crystal  symmetry  system  theory  average volume per atom [A^3/atom]  measured
Cu2O  Pn-3m  under 9 GPa  PET-OMAD-S (machine-learned potential)  12  Cu2O (Pn-3m) at ambient pressure: volume 12.96 Å³/atom (diffraction)
hexagonal BN  -  -  LDA  9  volume 9.04 Å³/atom (diffraction)
KLuTi2O6  Amm2  -  r2SCAN  12  -
orthorhombic ZnSiN2  Pna21  [010] axis strained uniaxially by +1.5%  PET-OMAD-S (machine-learned potential)  10  -
CePbGa2O6  R32  -0.75% uniaxial strain along [0001]  MACE-MPA-0 (machine-learned potential)  12  -
Ge2Si5  Cm  under 1 GPa  GFN1-xTB (tight binding)  22  -
ZnSe  -  -  MACE-MPA-0 (machine-learned potential)  24  volume 22.76 Å³/atom (diffraction)
Mg3ZnO4  C2/m  (001) in-plane biaxial strain of -3.6%  PET-OMAD-S+D3(BJ) (machine-learned potential)  9  -